{"compound": "Ga1 Na1 S1 Se1", "space_group": "Cc", "method": "r2SCAN+rVV10", "E_f [eV atom⁻¹]": -1.06}
{"compound": "Al8 Fe4 Sc1", "space_group": "I4/mmm", "method": "GGA-PBE", "mass per unit volume [g/cm³]": 4.35, "energy relative to competing phases [meV per atom]": -32, "E_coh [eV atom⁻¹]": 4.36, "electronic DOS g(E_F) [per eV per atom]": 0.48}
{"compound": "Cs1 Fe4 Sb12", "space_group": "Im-3", "system": "double counting: fixed, kelvin: 600", "method": "PBEsol+DMFT at 600 K with a fixed double counting, paramagnetic", "band gap of the paramagnetic state from DMFT [eV]": 0.0, "m*/m_band (DMFT)": 1.8, "DMFT Sommerfeld coefficient C_el/T per formula unit [mJ/(mol K²)]": 145.7, "largest dynamically screened local magnetic moment along a single axis in the paramagnetic phase (DMFT) [Bohr magnetons]": 0.9, "largest instantaneous local magnetic moment along one axis from DMFT [Bohr magnetons]": 1.86}
{"compound": "Al2 Be1 O6 Ti1", "space_group": "P-1", "method": "HSE", "calculated bandgap energy [eV]": 4.77}
{"compound": "Ti1 Zn2", "space_group": "R3m", "method": "r2SCAN+D4", "mass per unit volume [g/cm³]": 6.64, "electronic DOS g(E_F) [per eV per atom]": 0.601}
{"compound": "Tl4Cu2Fe4O9", "space_group": "C2", "method": "r²SCAN", "maximum local magnetic moment [Bohr magnetons]": 3.53, "saturation magnetization [T]": 0.00, "FM stabilisation energy against the most favourable competing order [meV per magnetic atom]": -386.9}
{"compound": "Ni2 Sn1 Yb1", "space_group": "Fm-3m", "method": "the Hubbard-I limit (on PBEsol, with multiplets scaled to measurement)", "f-ion oxidation state (Hubbard-I)": 3, "valence-band-to-f charge-transfer energy in the Hubbard-I approximation [eV]": 1.0}
{"compound": "F3 K1", "space_group": "R-3m", "method": "r²SCAN", "mass per unit volume [g/cm³]": 1.87, "E_coh [eV atom⁻¹]": 2.39}
{"compound": "α-FeSO4", "measured": "formation enthalpy = -928.85 kJ/mol, or -1.6045 eV/atom (298 K)", "method": "HSE", "E_f [eV atom⁻¹]": -1.57}
{"compound": "Er1 Pd1 Sn1", "space_group": "Pnma", "method": "GGA-PBE", "shear modulus [GPa]": 35.8, "Young's modulus [GPa]": 95}
{"compound": "Ca2 Ge2 Si2 Y1", "space_group": "P-4m2", "method": "r²SCAN", "volume [Å³/atom]": 22.1}
{"compound": "Br6 Gd1 Li1 Na2", "space_group": "R3", "method": "r2SCAN+rVV10", "specific capacity for sodium removal in the first oxidation step [mAh/g]": 78, "Q_red (first step, Na uptake) [mAh/g]": 19}